DFT results

Calculations on Ca2AuC (Cmcm) with PET-MAD-S 1.6 (machine-learned potential) yield a volume per atom of 20.9 Å³/atom.
Calculations on AuCuBr6 (R-3) with DFT-r2SCAN yield a volume per atom of 26.9 Å³/atom.
With PBE+U, we obtain for KBe3MnF9 (P-6c2) a volume per atom of 14.1 Å³/atom.
With CHGNet 0.3.0 (machine-learned potential), we obtain for D019 Fe3Ga (P63/mmc) (+1.5% biaxial strain in the (0001) plane) a volume per atom of 12.3 Å³/atom. Experimentally, unstrained Fe3Ga (Pm-3m) has a volume of 12.45 Å³/atom (diffraction).